Computed values

1. MgScInC (P-6m2): r²SCAN mean density of states in a window of roughly ±0.2 eV centred on EF 0.499 states/eV per atom
2. InBNAs (P3m1), using the GaBNAs cell parameters: LDA (remark: doubtful) mean density of states in a window of roughly ±0.2 eV centred on EF 0.294 states/eV per atom, Fermi-surface average of vF 8.541 10⁵ m/s
3. CuBr2 (C2/m), +0.8% (001) biaxial strain: PBE+D3(BJ) mean density of states in a window of roughly ±0.2 eV centred on EF 0.660 states/eV per atom, Fermi-surface average of vF 3.554 10⁵ m/s, elastic strain energy 0.514 meV atom⁻¹, average of the two in-plane principal stresses (tension taken as positive) 0.438 GPa
4. Pt4Pd (C2/m): LDA mean density of states in a window of roughly ±0.2 eV centred on EF 1.818 states/eV per atom
5. Mo2CoS4 (C2/m), -2.25% (010) biaxial strain: GGA-PBE mean density of states in a window of roughly ±0.2 eV centred on EF 0.563 states/eV per atom, elastic strain energy 13.07 meV atom⁻¹, average of the two in-plane principal stresses (tension taken as positive) -6.010 GPa
6. NbRu (P4/mmm), at a pressure of 20 GPa: GGA-PBE (remark: doubtful: the average over energy may be far from the value at the Fermi level itself, and can even change the other way) mean density of states in a window of roughly ±0.2 eV centred on EF 1.080 states/eV per atom
7. LaAgCu (P-6m2), +1.5% [1-100]/[11-20] shear strain: GGA-PBE mean density of states in a window of roughly ±0.2 eV centred on EF 0.716 states/eV per atom, Fermi-surface average of vF 4.757 10⁵ m/s, elastic strain energy 0.058 meV atom⁻¹, shear stress component 0.110 GPa
8. Ni3GeSi (Cmcm), +1.5% [001]/[100] shear strain: GGA-PBEsol mean density of states in a window of roughly ±0.2 eV centred on EF 0.401 states/eV per atom, elastic strain energy 0.933 meV atom⁻¹, shear stress component 1.653 GPa
9. Sr2RuTaO6 (P4/mmm), +0.8% (001) biaxial strain: SCAN mean density of states in a window of roughly ±0.2 eV centred on EF 0.197 states/eV per atom, spin polarisation of the electronic states near the Fermi level -83.43 %, highest spin magnetic moment among all atomic sites 0.780 Bohr magnetons
10. ordered W0.5Mo0.5Sb (P-6m2), +0.8% (10-10) biaxial strain: GGA-PBEsol mean density of states in a window of roughly ±0.2 eV centred on EF 0.534 states/eV per atom, Fermi-surface average of vF 4.929 10⁵ m/s
11. WN (P63mc), -3.6% (0001) biaxial strain: GGA-PBE mean density of states in a window of roughly ±0.2 eV centred on EF 0.603 states/eV per atom, Fermi-surface average of vF 4.349 10⁵ m/s, elastic strain energy 47.76 meV atom⁻¹, average of the two in-plane principal stresses (tension taken as positive) -19.39 GPa
12. ordered Hf0.5Zr0.5N (C2/m), ε = -3.6% along [010], all other strain components zero: GGA-PBE mean density of states in a window of roughly ±0.2 eV centred on EF 0.297 states/eV per atom, elastic strain energy 23.34 meV atom⁻¹, axial stress under uniaxial loading (tensile positive) -18.30 GPa
13. GeAs2S2Te2 (I-4m2): optB86b-vdW mean density of states in a window of roughly ±0.2 eV centred on EF 0.363 states/eV per atom
14. CdI2-type PdTe2, at a pressure of 6 GPa: GGA-PBE mean density of states in a window of roughly ±0.2 eV centred on EF 0.504 states/eV per atom
15. CaZn2Pb2 (P4/nmm), using the CaZn2Ge2 cell parameters: AM05 mean density of states in a window of roughly ±0.2 eV centred on EF 0.193 states/eV per atom
16. SnPbGe2 (R3m): GGA-PBEsol mean density of states in a window of roughly ±0.2 eV centred on EF 0.109 states/eV per atom
17. Pt2Si (P63/mmc), at a pressure of 3 GPa: GGA-PBEsol mean density of states in a window of roughly ±0.2 eV centred on EF 0.401 states/eV per atom
18. WP2 (C2/m), ε = +1.6% along [010], all other strain components zero: GGA-PBE mean density of states in a window of roughly ±0.2 eV centred on EF 0.293 states/eV per atom
19. Ba2BiTaO6 (P4/mmm), at a pressure of 8 GPa: GGA-PBE (remark: doubtful) mean density of states in a window of roughly ±0.2 eV centred on EF 0.108 states/eV per atom
20. ReSSe (P-3m1): SCAN mean density of states in a window of roughly ±0.2 eV centred on EF 0.576 states/eV per atom
21. CsCl-type ScRu, ε = +3% along [110], all other strain components zero: GGA-PBEsol mean density of states in a window of roughly ±0.2 eV centred on EF 0.944 states/eV per atom, Fermi-surface average of vF 5.081 10⁵ m/s, elastic strain energy 9.433 meV atom⁻¹, axial stress under uniaxial loading (tensile positive) 6.371 GPa
22. Ru2Co (C2/c), using the Ru2Rh cell parameters: TPSS mean density of states in a window of roughly ±0.2 eV centred on EF 1.111 states/eV per atom, spin polarisation of the electronic states near the Fermi level -9.22 %, highest spin magnetic moment among all atomic sites 1.196 Bohr magnetons
23. AgInFe2Te4 (I-42m), +0.75% (001) biaxial strain: GGA-PBEsol mean density of states in a window of roughly ±0.2 eV centred on EF 0.886 states/eV per atom, highest spin magnetic moment among all atomic sites 2.812 Bohr magnetons, elastic strain energy 0.394 meV atom⁻¹, average of the two in-plane principal stresses (tension taken as positive) 0.324 GPa
24. L10 FePt (P4/mmm): GGA-PBEsol mean density of states in a window of roughly ±0.2 eV centred on EF 0.644 states/eV per atom, Fermi-surface average of vF 5.069 10⁵ m/s, spin polarisation of the electronic states near the Fermi level -35.52 %, highest spin magnetic moment among all atomic sites 2.851 Bohr magnetons [experiment: ordered moment 2.8 μB (for Fe, by neutron diffraction, on a bulk sample)]